Simulation summary

LuMoC2 in R-3m, No. 166
functional: r²SCAN
net magnetization: 0.00 μB per atom

IrTe6I3 in R-3c, No. 167
functional: HSE06+D3
calculated min. direct gap: 1.28 eV
density ρ: 7.01 g/cc
energy relative to the most stable decomposition products: -5 meV atom⁻¹

Ba(N3)2 in P21/m, No. 11
functional: HSE06, on the structure from r2SCAN+rVV10, of the electrons alone, at long wavelengths
index of refraction calculated with HSE06: 1.714
birefringence at the HSE06 level: 0.315

Cu2SiO3 in Cmc21
functional: HSE06
calculated electronic band gap: 2.92 eV

rock-salt LiF
functional: r2SCAN0
atomic volume: 7.8 Å3/atom
experiment: volume 8.17 Å³/atom (diffraction)

CaGa2P2 in P63/mmc, No. 194
functional: rev-vdW-DF2
net magnetization: 0.00 μB per atom

Ti3Sn7O20 in Cmmm, No. 65
functional: HSE06
calculated electronic band gap: 3.75 eV

Hf4CN in Imma, No. 74, (211) facet
functional: r²SCAN
surface formation energy: 2.27 J m⁻²

Ca2V2O7 in P-1, No. 2
functional: r²SCAN
lattice thermal conductivity along the a axis at 300 K from the Boltzmann transport equation with r2SCAN: 1.63 W m⁻¹ K⁻¹
κ_ph(300 K) parallel to b from the Peierls–Boltzmann equation at the r²SCAN level: 1.24 W m⁻¹ K⁻¹
κ_L along c at 300 K (r2SCAN-BTE): 1.41 W m⁻¹ K⁻¹
mean free path above which phonons carry half of the heat at 300 K (Boltzmann transport, r²SCAN): 5.0 nm
isotopically pure average lattice thermal conductivity at 300 K (r2SCAN, BTE): 1.43 W m⁻¹ K⁻¹
four-phonon scattering fraction for heat-carrying modes at 300 K from the Boltzmann transport equation with r2SCAN: 15.4 %

SrGaN in P4/nmm, No. 129
functional: r²SCAN
atomic volume: 18.7 Å3/atom

Hf3ZrN4 in P63/mmc, No. 194, (10-10) facet
functional: r²SCAN
vacuum work function: 2.78 eV

KO3 in I4/mcm, No. 140
functional: r²SCAN
net magnetization: 0.00 μB per atom